InBr3 [C2/m] was studied in r2SCAN meta-GGA, where its E_f equals -1.0 eV atom⁻¹. In experiments on it, the formation enthalpy is -428.9 kJ/mol (298 K).
α-FeP4 was studied in DFT-LDA, where its atomic volume equals 14 Å³/atom. As measured, FeP4 (C2221) has a volume of 14.13 Å³/atom (diffraction).